First-principles data

Crystal & Symmetry & Case & Functional & Remark & Result & measured \\
\hline
tetragonal ReAlSi & I4mm & - & r²SCAN & - & average volume per atom 13.5 Å³ per atom & - \\
Zr3V3C2N4 & P3m1 & - & PBEsol & - & formation energy from the elements -1.20 eV atom⁻¹ & - \\
1T-VS2 & P-3m1 & +2.4% uniaxial strain along [11-20], other dimensions held & rVV10 & without LO-TO splitting & highest-frequency Γ mode without LO–TO splitting 382 1/cm & unstrained VS2 (P-3m1): highest zone-centre phonon = 390 cm⁻¹ (powder, 5 K, far-infrared absorption in a CsI pellet) \\
tetragonal Rh$_3$Al & I4/mmm & - & PBEsol & - & electrical resistivity at 300 K 36.3 μΩ-cm & - \\
triclinic Zn$_6$S$_2$Te$_3$Se & P1 & - & HSE06 & doubtful: it includes the strain energy of another functional's geometry & ΔE$_{mix}$ vs. Cc Zn$_3$SSe$_2$ and Cc Zn$_3$STe$_2$ 7.666 meV per atom & - \\
tetragonal Sr$_3$ZnO$_4$ & I$\bar{4}$2m & - & r²SCAN & - & hole conductivity effective mass (directional harmonic mean) 3.770 mₑ & - \\
NaAlPb2O6 & R3 & - & PBEsol & doubtful & direction-averaged optical dielectric constant 6.282; zero-frequency electronic refractive index (directional average) 2.506 & - \\
SnTe & Pnma & at 1 GPa & r2SCAN+rVV10 & - & frequency of the lowest Γ-point optical mode (negative values denote imaginary frequencies) 22.09 1/cm & - \\
hexagonal LaPdSi & P$\bar{6}$m2 & -1.2% [1$\bar{1}$00] uniaxial strain & PBEsol & - & near-Fermi-level density of states (DOS, window half-width ≈ 0.2 eV) 0.786 states/eV per atom; mean Fermi velocity ⟨v$_F$⟩ 3.642 10⁵ m/s; elastic strain energy 0.776 meV per atom; uniaxial stress (tension positive) -0.959 GPa & - \\
YZr2Rh3 & P4/mmm & - & vdW-DF2 & - & average volume per atom 20.0 Å³ per atom & - \\
orthorhombic LaTaO$_4$ & - & - & MACE-MPA-0+D3(BJ) (machine-learned potential) & - & average volume per atom 13.8 Å³ per atom & volume = 13.61 Å³/atom (diffraction) \\
tetragonal Mo$_3$Cu$_2$ & I4/mmm & - & mBEEF & - & average volume per atom 14.0 Å³ per atom & - \\
orthorhombic Fr$_2$SeS$_2$ & Cmc2$_1$ & - & PBEsol & - & bulk modulus 13 GPa & - \\
Bi2Sb4O8S & P-1 & - & HSE06 & - & calculated minimum direct energy gap 3.046 eV & - \\
cubic Mo$_6$AlSi & Pm$\bar{3}$ & - & PBEsol & - & electrical resistivity at 300 K 16.9 μΩ-cm & - \\
CaNi2PtAl2 & Cmmm & - & PBEsol & - & near-Fermi-level density of states (DOS, window half-width ≈ 0.4 eV) 0.411 states/eV per atom; G$_{Hill}$ 75.38 GPa; aggregate Young's modulus Y (VRH) 188.7 GPa; maximum zone-centre phonon frequency ω$_{max}$ of the modelled cell 390.6 1/cm; ΔE$_{mix}$ vs. P6/mmm CaNi$_3$Al$_2$ and P6/mmm CaPt$_3$Al$_2$ -38.96 meV per atom; polycrystalline Poisson's ratio ν (Hill average) 0.252 & - \\
orthorhombic Li$_2$GeSe$_2$Te & Imm2 & (001) in-plane biaxial strain of +1.5% & SevenNet-0 (machine-learned potential) & - & average volume per atom 26.5 Å³ per atom & - \\
tetragonal ordered In$_{0.5}$Sc$_{0.5}$N & I$\bar{4}$2d & - & HSE06 & - & calculated band gap 2.93 eV & - \\
monoclinic Al$_2$BiSbTe$_4$ & P2/m & external pressure of 2 GPa & MACE-MPA-0 (machine-learned potential) & doubtful: it relaxed to a cell whose proportions differ from the given one's by over 8% & frequency of the lowest Γ-point optical mode (negative values denote imaginary frequencies) -64.47 1/cm & - \\
monoclinic PtTlF$_6$ & C2/m & - & HSE06 & doubtful: it includes the strain energy of another functional's geometry & formation energy from the elements -1.51 eV atom⁻¹ & - \\
Nb$_2$WHfC$_4$ & Pmmm & - & PBEsol & - & bulk modulus 319 GPa & - \\
cubic Ir$_7$Cd & Fm$\bar{3}$m & - & r²SCAN & - & volumetric mass density 20.64 g cm⁻³; ⟨d$_{NN}$⟩ 2.747 angstrom; lattice constant a 7.771 angstrom; mean bond length between the Cd site and its 12 nearest neighbours 2.747 angstrom & - \\
MgHg2Zn4O7 & R3m & - & HSE06 & - & calculated minimum direct energy gap 0.648 eV & - \\
trigonal CdZn$_5$S$_4$Se$_2$ & P3m1 & applied [11$\bar{2}$0]–[1$\bar{1}$00] shear of +1.12% & r²SCAN & - & calculated minimum direct energy gap 1.299 eV & - \\
tetragonal Ag$_2$GaBS$_4$ & I$\bar{4}$ & - & evGW0@PBEsol & - & calculated band gap 2.66 eV & - \\
orthorhombic YInN$_2$ & Pmn2$_1$ & - & r²SCAN & - & volumetric mass density 5.690 g cm⁻³; ⟨d$_{NN}$⟩ 2.198 angstrom; lattice constant a 3.648 angstrom; b-axis lattice constant 7.273 angstrom; c-axis lattice parameter 5.097 angstrom; mean bond length between the Y site and its 4 nearest neighbours 2.257 angstrom & - \\
beta-SrBr$_2$ & - & - & r²SCAN & without LO-TO splitting & highest-frequency Γ mode without LO–TO splitting 115 1/cm & - \\
tetragonal BaMg$_2$As$_2$ & I4/mmm & - & sX-LDA & - & calculated minimum direct energy gap 1.346 eV & - \\
cubic C & Fd$\bar{3}$m & applied [001]–[110] shear of +1.12% & N12 & - & calculated minimum direct energy gap 5.558 eV & unstrained C (diamond, Fd-3m): smallest direct gap = 7.4 eV (single crystal, 300 K, type IIa, optical) \\
triclinic Se$_5$S$_3$ & P1 & external pressure of 4 GPa & r2SCAN+D3(BJ) & - & average volume per atom 23.2 Å³ per atom & - \\
MoCl3 & R-3c & - & PBEsol+DMFT & not the ground state & highest long-lived on-site d-electron moment in the paramagnetic (PM) phase 2.799 μB; maximum equal-time d-shell moment 2.994 μB & - \\
monoclinic Cs$_3$Rb$_3$H$_3$BrCl$_2$ & Cm & - & PBEsol & - & direction-averaged optical dielectric constant 2.749; zero-frequency electronic refractive index (directional average) 1.658 & - \\